Computed values

## scheelite-type lanthanum arsenate
HSE06 results
lattice parameter a: 5.182 Å
c-axis lattice parameter: 11.87 Å
mass density: 5.791 g/cm³
average nearest-neighbor distance ⟨dNN⟩: 1.826 Å
average distance from La to its 8 nearest neighbors: 2.524 Å
lab value: a = 5.169 Å (X-ray diffraction)

## Ba2 Br1 Sb1 (R-3m, #166)
PBEsol results
remark: doubtful
static k value: 16

## Ag1 Cd2 Ga1 O4 (Pmn21, #31)
MACE-MPA-0 (machine-learned potential) results
ΔEf: -1.2 eV per atom

## Au1 Hf1 Nb1 Ti1 (P4mm, #99)
HSE06 results
ΔEf: -0.2 eV per atom

## Ag6 Al1 In1 (P4/mmm, #123)
r2SCAN results
atomic volume: 18 Å³ per atom

## Zn3S2Se (P3m1), +3% biaxial strain in the (0001) plane
LDA results
E(ε) − E(0): 16.06 meV per atom
average in-plane stress (σxx + σyy)/2 (tensile > 0): 4.504 GPa

## Hf3 Te2 (I4/mmm, #139)
HSE06+D3(BJ) results
lowest zone-center optical phonon frequency (negative if imaginary): 70.39 cm^-1

## Ag2 Cl3 Na1 (Immm, #71)
LDA results
ΔEf: -0.9 eV per atom

## Al2 Ir3 Ta1 (P4/mmm, #123)
HISS results
computed energy band gap: 0.0 eV

## C2 N3 V2 W3 (P-6m2, #187)
OFR2 results
D(E) averaged from about 0.2 eV below to about 0.2 eV above EF: 0.253 states/eV per atom

## Au2 O1 S3 Y2 (Pm, #6)
LDA results
remark: doubtful: it includes the strain energy of another functional's geometry
enthalpy of mixing ΔH_mix from the R-3m end members YAuO2 and YAuS2: 39.43 meV per atom

## Co1 Mg2 Sn1 (P63/mmc, #194)
WC results
D(E) averaged from about 0.2 eV below to about 0.2 eV above EF: 0.567 states/eV per atom

## InAl3Sb4 (P-43m)
r2SCAN results
mass density: 4.595 g/cm³
average nearest-neighbor distance ⟨dNN⟩: 2.702 Å
lattice parameter a: 6.272 Å
average Sb-site bond length (4 nearest neighbors): 2.717 Å

## Ru4Cu3NiP4 (P-43m)
SevenNet-0 (machine-learned potential) results
atomic volume: 14 Å³ per atom

## Ag2 Hg1 Pb1 S2 Se1 Te1 (P1, #1)
HSE06 results
atomic volume: 28 Å³ per atom

## N3 Ti2 V2 (C2/m, #12)
rSCAN results
D(E) averaged from about 0.2 eV below to about 0.2 eV above EF: 0.544 states/eV per atom

## Mo7 Rh1 (P4/mmm, #123)
MACE-MPA-0 (machine-learned potential) results
ΔEf: 0.1 eV per atom

## AgCu2I4 (P-42m), +2.4% biaxial strain in the (001) plane
PET-MAD-S 1.6 (machine-learned potential) results
E(ε) − E(0): 3.087 meV per atom
average in-plane stress (σxx + σyy)/2 (tensile > 0): 0.626 GPa

## Al4 As1 P1 Sb2 (Pmm2, #25)
PBEsol+D4+SOC results
incompressibility: 67 GPa

## Bi1 Na2 O4 Y1 (P2/m, #10)
HSE06 results
atomic volume: 14 Å³ per atom

## antifluorite magnesium silicide, uniaxially strained by +1% along [111]
PBEsol results
atomic volume: 21 Å³ per atom
lab value: unstrained Mg2Si (Fm-3m): volume = 21.22 Å³/atom (diffraction)

## CaAgGaSe2S (P1)
PBEsol results
atomic volume: 24 Å³ per atom

## Be1 Mn3 Se4 (R3m, #160)
PET-OMat-S (machine-learned potential) results
remark: not the ground state
ΔEf: -0.4 eV per atom

## Hf1 Ir2 Si2 (I4/mmm, #139)
PBEsol+SOC results
computed energy band gap: 0.0 eV

## K2AgTlI4 (P2/m)
HSE06 results
computed energy band gap: 3.4 eV

## Ba4 S1 Se3 (P4/mmm, #123)
LDA results
incompressibility: 46 GPa

## Li2Tl2STe3 (C2)
optB88-vdW results
computed lowest direct band-gap energy E_dir: 0.592 eV

## Cd1 Cu2 Se1 Si1 Te3 (Cm, #8)
PBEsol results
VRH shear modulus G: 23.54 GPa
modulus of elasticity (Hill average): 62.34 GPa
Poisson's ratio νH in the Hill approximation: 0.324
isotropic aggregate VP: 3.930 km/s
polycrystalline shear wave velocity: 2.005 km/s

## Ag1 S8 Sc5 (F-43m, #216)
HSE06 results
computed energy band gap: 2.4 eV

## As2 Ga3 P1 (I-4m2, #119), +2.4% (001) biaxial strain, out-of-plane dimension fixed
WC results
E(ε) − E(0): 12.95 meV per atom
average in-plane stress (σxx + σyy)/2 (tensile > 0): 3.698 GPa

## GePb5C2 (P3m1)
HSE06 results
D(E) averaged from about 0.2 eV below to about 0.2 eV above EF: 0.296 states/eV per atom

## wurtzite boron phosphide (P63mc, #186), (0001)-plane biaxial strain: -3%
PBEsol results
E(ε) − E(0): 32.80 meV per atom
average in-plane stress (σxx + σyy)/2 (tensile > 0): -16.00 GPa